According to r2SCAN, Mg4Zn2Se5Te (space group P3m1) has a V/N of 26 Å^3/atom.
At the PBEsol level, Mn3Al4 (space group Immm) shows a V/N of 13 Å^3/atom.
At the SOGGA11 level, Co₂B (dicobalt boride) (space group I4/mcm, No. 140) (+1% [110] uniaxial strain) shows a V/N of 9 Å^3/atom. Measurements on unstrained Co2B (I4/mcm) find a volume of 8.85 Å³/atom (diffraction).
According to r2SCAN, MnZnF₄ (space group C2/c, No. 15) has a V/N of 12 Å^3/atom.
At the LDA level, Ag₂AuCu₅ (space group Amm2, No. 38) (at 15 GPa) shows a V/N of 12 Å^3/atom.
At the MACE-MPA-0+D3(BJ) (machine-learned potential) level, Ac₂SiI₂ (space group P3̄m1, No. 164) ((0001) plane strained biaxially by +2%) shows a V/N of 38 Å^3/atom.
According to HSE06, ordered Ga₀.₄Sc₀.₆N (space group I4/mmm, No. 139) has a V/N of 11 Å^3/atom.
According to HSE06, Ag₁₂Ga₃Sn (space group P4/mmm, No. 123) has a V/N of 18 Å^3/atom.
According to PBEsol, CoNi₄Cu₃ (space group Cmm2, No. 35) has a V/N of 11 Å^3/atom.
According to PET-MAD-S 1.6 (machine-learned potential), Ba₂SnTiO₆ (space group Fm3̄m, No. 225) has a V/N of 13 Å^3/atom.
According to SevenNet-l3i5 (machine-learned potential), LaAuGa (space group P6₃/mmc, No. 194) has a V/N of 24 Å^3/atom.
According to HSE06+D3, CO (carbon monoxide) (space group Pnma, No. 62) (at 1 GPa) has a V/N of 18 Å^3/atom.
According to MACE-MPA-0 (machine-learned potential), In₅AlP₃Sb₃ (space group P3m1, No. 156) has a V/N of 30 Å^3/atom.
According to optPBE-vdW, RbNiF₆ (space group R3̄m, No. 166) has a V/N of 15 Å^3/atom.
According to PET-OMat-S (machine-learned potential), Ta₂W₄Mo (space group R3̄m, No. 166) has a V/N of 17 Å^3/atom.
According to HSE06, Ba₂SrI₆ (space group P6̄2m, No. 189) (-0.8% [112̄0] uniaxial strain) has a V/N of 41 Å^3/atom.
According to r2SCAN, In₃B₂As₅ (space group Imm2, No. 44) ((100) plane strained biaxially by +1.5%) has a V/N of 22 Å^3/atom.
According to PET-OMat-S (machine-learned potential), ZrMnPt₂ (space group Pmmm, No. 47) ((001) plane strained biaxially by -0.5%) (remark: not the ground state) has a V/N of 16 Å^3/atom.
At the PBEsol level, VGa₄ (space group Im3̄m, No. 229) shows a V/N of 19 Å^3/atom.
At the rVV10 level, NbMnNi₂ (space group I4/mmm, No. 139) (parallel spin alignment) shows a V/N of 13 Å^3/atom.
At the r2SCAN level, Cu4Ga (space group I-42m) shows a V/N of 14 Å^3/atom.
According to PBEsol, In₅BP₄Sb₂ (space group Cm, No. 8) has a V/N of 25 Å^3/atom.
According to PET-OMat-S (machine-learned potential), In₃Al₂Ga₂Sb₂As₅ (space group Cm, No. 8) has a V/N of 28 Å^3/atom.
At the PBEsol level, ordered Ga₀.₅Al₀.₅P₀.₂₅As₀.₇₅ (space group P3m1, No. 156) (+2% [0001] uniaxial strain) shows a V/N of 22 Å^3/atom.